First-principles data

LDA gives alpha-SnO [P4/nmm] ((001) plane strained biaxially by -2.25%) a volume per atom of 16.5 Å3/atom. In experiments on unstrained SnO (P4/nmm), the volume is 18.13 Å³/atom (296 K, diffraction).

r²SCAN gives MoW2N3 [I4/mmm] (pressure: 2 GPa) a calculated electronic band gap of 0.00 eV.